DFT results

Ge-IV was studied in PET-MAD-S 1.6 (machine-learned potential), where its volume equals 21.2 Å³ per atom. Experimentally, Ge (Fd-3m) has a volume of 22.64 Å³/atom (298 K, diffraction). D022 TaAl₃ in I4/mmm was studied in DFT (PBE), where its volume equals 16.0 Å³ per atom. Measurements on TaAl3 (I4/mmm) find a volume of 15.75 Å³/atom (293 K, diffraction). Within DFT (PBEsol), PtAl4 in I4/m is found to have a volume of 15.2 Å³ per atom. Ni8Ge5Si3 in Pm was studied in DFT (PBE), where its volume equals 13.2 Å³ per atom. Si₃SnC₂ in P321 was studied in DFT (PBEsol), where its volume equals 14.5 Å³ per atom. Zn₃TeN₄ in Pmn2₁ was studied in DFT (PBEsol), where its volume equals 12.5 Å³ per atom. ZnCd₃S₄ in P4̄3m was studied in DFT (PBEsol), where its volume equals 23.3 Å³ per atom. PdNiSi₂ in P2₁/m was studied in DFT (PBEsol), where its volume equals 13.2 Å³ per atom. Cs₂PtC₂ in P3̄m1 was studied in DFT (PBE), where its volume equals 30.0 Å³ per atom. Experimentally, it has a volume of 28.71 Å³/atom (diffraction). InGaS2 in R3m was studied in PET-OMAD-S+D3(BJ) (machine-learned potential), where its volume equals 22.2 Å³ per atom. Al₂CS in R3m was studied in DFT (r2SCAN), where its volume equals 15.4 Å³ per atom. Within DFT (PBEsol), D03 Mg₃La is found to have a volume of 25.6 Å³ per atom. Experiment gives Mg3La (Fm-3m) a volume of 26.29 Å³/atom (diffraction). ScInN2 in C2/m was studied in PET-MAD-S 1.6+D3(BJ) (machine-learned potential), where its volume equals 11.8 Å³ per atom. Hf₂SnSiO₈ in I4̄m2 was studied in MACE-MPA-0 (machine-learned potential), where its volume equals 12.3 Å³ per atom. Within MACE-MPA-0+D3(BJ) (machine-learned potential), YSc₇In₄N₁₂ in I4mm is found to have a volume of 12.0 Å³ per atom. Within EAM (force field), CoFe in P6̄m2 is found to have a volume of 11.3 Å³ per atom. Measurements on CoFe (Pm-3m) find a volume of 11.66 Å³/atom (diffraction). Ga₂Al₂AsP₃ in Pm was studied in DFT (PBEsol), where its volume equals 20.9 Å³ per atom. Within DFT (r2SCAN), CoNiSi₄ in R3̄m is found to have a volume of 12.6 Å³ per atom. Within DFT (PBE), GdY₂Fe₉ in R3m is found to have a volume of 15.2 Å³ per atom. Within SevenNet-0 (machine-learned potential), Th₈CdCu₃ in P422 is found to have a volume of 26.7 Å³ per atom. ScAlO3 perovskite in Pnma was studied in rigid-ion Morse (force field), where its volume equals 9.5 Å³ per atom. In experiments on it, the volume is 9.30 Å³/atom (283 K, diffraction). Within optB88-vdW, TaSe₂ in P6₃/mmc is found to have a volume of 23.0 Å³ per atom. In the lab, it shows a volume of 21.58 Å³/atom (diffraction). InAl₃O₆ in R3 was studied in MACE-MPA-0+D3(BJ) (machine-learned potential), where its volume equals 9.5 Å³ per atom. Within DFT (LDA), HfTaC₂ in P4/mmm is found to have a volume of 11.3 Å³ per atom. Within LAK, face-centered cubic Ir is found to have a volume of 14.6 Å³ per atom. In the lab, it shows a volume of 14.15 Å³/atom (diffraction). ScInAlN₃ in P3m1 was studied in PET-MAD-S 1.6 (machine-learned potential), where its volume equals 10.7 Å³ per atom. Within PET-OMat-S (machine-learned potential), SrAlSiH in P3m1 is found to have a volume of 19.1 Å³ per atom. Within DFT (LDA), 2H-SiC is found to have a volume of 10.1 Å³ per atom. Experimentally, SiC (P63mc) has a volume of 10.34 Å³/atom (diffraction). Within PET-MAD-S 1.6 (machine-learned potential), Sc in Fm3̄m is found to have a volume of 25.4 Å³ per atom. Measurements on it find a volume of 23.41 Å³/atom (diffraction). Within PET-OMat-S (machine-learned potential), LaPd₂Ge₂ in I4/mmm is found to have a volume of 19.9 Å³ per atom. Within MACE-MPA-0+D3(BJ) (machine-learned potential), NaO in P6̄2m is found to have a volume of 12.7 Å³ per atom. In the lab, it shows a volume of 12.48 Å³/atom (diffraction). InGa₅As₆ in P3m1 was studied in PET-MAD-S 1.6+D3(BJ) (machine-learned potential), where its volume equals 23.4 Å³ per atom.